Crystal; Space group; Case; experimental value; Theory; Remark; Theoretical E_g [eV]
ScBi2FeO6; R3; -; -; DFT-PBEsol; -; 0.98
Ba2TiTaO6; P4/mmm; +2.4% uniaxial strain along [001], other dimensions held; -; DFT-PBEsol; -; 0.00
TiVN2; Pmm2, No. 25; -; -; WC; -; 0.00
ordered W0.5Mo0.5O3; Pmm2, No. 25; (001) in-plane biaxial strain of +2.4%, no out-of-plane cell relaxation; -; DFT-PBE; -; 0.16
LaScTa2O8; Cm, No. 8; -; -; DFT (LDA); -; 3.31
ordered CdSe0.5Te0.5; R3m, No. 160; -; -; HSE06@PBE; -; 0.80
HgPbSSe; R3m; -; -; DFT-PBE; doubtful: the gap is so narrow that the bands may be crossed or inverted; 0.02
Ge2SSe3; C2; -; -; DFT (r2SCAN); -; 2.04
MgZn2O3; P3m1; P3m1 order with 33% unlike pairs; MgZn2O3 (alloy, P63mc): band gap = 3.99 eV (film, optical transmission); DFT-PBEsol; -; 1.21
ordered MnS0.5Se0.5; R-3m, No. 166; +3% (0001) biaxial strain; -; DFT-PBE; -; 0.83
Cu; Cmcm, No. 63; -; Cu (phase not stated): band gap = 0 eV (a metal, no gap); WC; -; 0.00
NaLiTaNbO6; R3; -; -; PW91; -; 3.20
AgIn; Pm-3m, No. 221; -; -; DFT-PBEsol; -; 0.00
HfSnS4; P-3m1; +1.6% biaxial strain in the (0001) plane; -; HSE06@PBE; -; 1.74
SiO2; Ama2, No. 40; -; SiO2 (amorphous, fused silica): band gap = 9.0 eV (298 K); HSE06@PBE; -; 7.49
Ti2TaVSi4; Pmmm, No. 47; -1.2% strain applied along the [100] axis; -; DFT-PBE; -; 0.00
Y2InAl2N5; R3m, No. 160; -; -; B3LYP; -; 2.13
InScO3; P63/mmc, No. 194; -; -; GW (G0W0@PBE); -; 3.35
ordered Cs0.5K0.5YCdN2; I-42m, No. 121; -; -; DFT-PBE; -; 0.27
fluorite-type SrCl2; Fm-3m; started as fluorite; band gap = 7.5 eV; hybrid DFT (HSE06); -; 6.76
Mg2GeSiO6; R3; -; -; DFT (LDA); -; 4.63
TaO2H; P42/mmc, No. 131; external pressure of 4.5 GPa; -; PBE+rVV10L; -; 1.61
Ta2O5; C2/m, No. 12; relaxed from C2; Ta2O5 (phase not stated): band gap = 4.0 eV (approximate); HSE06@PBE; -; 3.94
ordered Ga0.5Al1.5O3; Pm, No. 6; -; Ga0.5Al1.5O3 (alloy, R-3c): band gap = 7.88 eV (film, XPS energy-loss onset); PBE0@PBE; -; 5.48